Calculated properties

1. monoclinic Fe4Al13: HSEsol spin moment of Fe 2.02 μB
2. tetragonal CsPb2Br5 in No. 140: DFT (LDA) calculated least direct gap 3.10 eV
3. triclinic B1 Na1 O8 Si3 in No. 2: optB88-vdW bulk modulus 76 GPa [measured: bulk modulus = 68.7 GPa (triclinic feldspar, B ordered in T1o, high-pressure powder X-ray diffraction)]
4. tetragonal Cl4 O1 W1 in No. 79: r2SCANh formation energy -1.4 eV per atom [measured: formation enthalpy = -671.11 kJ/mol (single crystal, 298.15 K, solution calorimetry)]
5. spinel ZnFe2O4: DFT-PBE highest phonon at Γ with LO-TO splitting 590 cm⁻¹
6. beta-brass (CuZn): r2SCAN+D3 volume 12 Å³ per atom [measured: volume = 12.77 Å³/atom (diffraction)]
7. monoclinic NaSb (sodium antimonide) in No. 14: optB86b-vdW calculated band gap 0.4 eV [measured: band gap = 0.82 eV]
8. tetragonal Tl4PbTe3 (thallium lead telluride) in No. 140: r2SCANh calculated band gap 0.8 eV [measured: band gap = 0.19 eV (tetragonal, single crystal, ellipsometry / UV-vis diffuse reflectance)]
9. monoclinic Bi1 O8 Se2 V1 in No. 14, structure from r2SCAN relaxation: DFT-HSE06 (remark: it relaxed far from the starting structure) calculated band gap 3.5 eV
10. monoclinic H3 Li1 O6 Se2 in No. 7: B3LYP (remark: it relaxed far from the starting structure) formation energy -1.0 eV per atom [measured: formation enthalpy = -1371.7 kJ/mol, or -1.1847 eV/atom (single crystal, 298.15 K, solution calorimetry)]
11. alpha-NbO2 in No. 88: RPBE electronic permittivity 11.6 [measured: electronic permittivity = 7.2 (low-temperature phase (distorted rutile), in the basal plane, 298 K, IR reflectance oscillator fit)]
12. C15 HfV2 in No. 227: DFT-r2SCAN spin moment of V 1.06 μB